DFT results

zinc-blende CdTe (F-43m); PET-OMat-S (machine-learned potential) (remark: doubtful: it includes the strain energy of another functional's geometry); energy of formation -0.45 eV per atom [measured: formation enthalpy -0.5275 eV/atom (ZnS type, 298 K)]
Zr₃CN₂ (Immm, no. 71), +1.2% shear, axes [001] and [010]; PBEsol; density of states within about 0.2 eV of the Fermi level 0.286 states/eV per atom; energy relative to the unstrained cell 0.821 meV/atom; shear stress 1.796 GPa
TaW2Mo2C5 (P-6m2); r2SCAN; density 12.56 g/cm³; mean distance to the nearest neighbour 2.194 Å; lattice constant a 2.934 Å; lattice constant c 28.39 Å
B2 MgAg (Pm3̄m, no. 221), +0.75% biaxial strain parallel to (111); PBEsol; lattice constant a 3.297 Å; density 6.127 g/cm³; mean distance to the nearest neighbour 2.836 Å; shortest distance from Mg to its first shell of neighbours 2.836 Å; longest distance from Mg to its first shell of neighbours 2.861 Å; strain normal to the (111) plane -0.264 % [measured: unstrained MgAg (Pm-3m): a = 3.23 Å (diffraction), density 6.042 g/cm³ (single crystal, 298 K)]
NdAlGe (I41md); LAK; density of states within about 0.2 eV of the Fermi level 0.951 states/eV per atom; spin polarisation near the Fermi level 73.08 %; largest spin moment on one atom 2.990 μB [measured: ordered moment 3.03 μB (tetragonal LaPtSi type, for Nd, 1.5 K, single crystal neutron diffraction)]
hP12-WB₂; PET-OMat-S (machine-learned potential); volume 9.2 Å³ per atom [measured: volume 8.91 Å³/atom (diffraction)]
ZrTiN2 (R-3m); PBE; energy of formation -1.69 eV per atom
Fe₂Pt₂Pd₃ (I4/mmm, no. 139); AM05; density of states within about 0.2 eV of the Fermi level 1.322 states/eV per atom; spin polarisation near the Fermi level -22.86 %; largest spin moment on one atom 2.931 μB
Ir2CoNi5Si8 (Pm), at 1.5 GPa; vdW-DF-cx; density of states within about 0.4 eV of the Fermi level 0.321 states/eV per atom
cubic ZrO₂; GW (G0W0 from LDA); calculated band gap 5.04 eV [measured: band gap 5.8 eV (cubic fluorite, indirect)]
alpha-FePO4 (P3121); HSE03 (remark: not the ground state); net moment 0.83 μB per atom
BaCaMn₂O₆ (P6̄m2, no. 187), at the lattice parameters of BaSrMn₂O₆; r2SCAN; calculated band gap 1.31 eV
KCrOF₃ (Pbam, no. 55); PBE+U; energy of formation -2.65 eV per atom
infinite-layer CaFeO₂ (P4/mmm, no. 123); PBE; density of states within about 0.2 eV of the Fermi level 0.431 states/eV per atom; mean Fermi velocity 3.721 10⁵ m/s; spin polarisation near the Fermi level -61.06 %; largest spin moment on one atom 2.768 μB
TiZr2S6 (Immm); MACE-MPA-0 (machine-learned potential) (remark: doubtful: it relaxed to a cell whose proportions differ from the given one's by over 8%; without LO-TO splitting); top optical phonon 270 cm⁻¹
Sn3SiC4 (P-43m); SevenNet-l3i5 (machine-learned potential); shear modulus (Hill average) 78.53 GPa; Young's modulus (Hill average) 196.8 GPa; elastic constant C11 193.0 GPa; elastic constant C12 102.6 GPa; elastic constant C44 113.7 GPa; Poisson's ratio (Hill average) 0.253